Crystal  Symmetry  Functional  Remark  Result  measured
potassium silver trifluoride (KAgF3)  Pnma, No. 62  r²SCAN  -  largest atomic moment 0.45 μB; magnetisation 0.00 T; lead of parallel spins over the best other order -31 meV per magnetic atom  ordered moment = 0.47 μB (orthorhombic distorted perovskite, for Ag, 2 K, powder neutron diffraction)
MgNiAl5  I4/mmm, No. 139  r²SCAN  -  formation energy -0.22 eV per atom  -
Y2BiO5  P2_1, No. 4  r²SCAN+rVV10  -  density 6.72 g/cm³; energy above competing phases 49 meV/atom; cohesive energy 6.07 eV/atom  -
Fe3ScRh2O9  P6_3/mcm, No. 193  r²SCAN+U  the magnetic order is undecided  net magnetic moment 0.33 μB per atom  -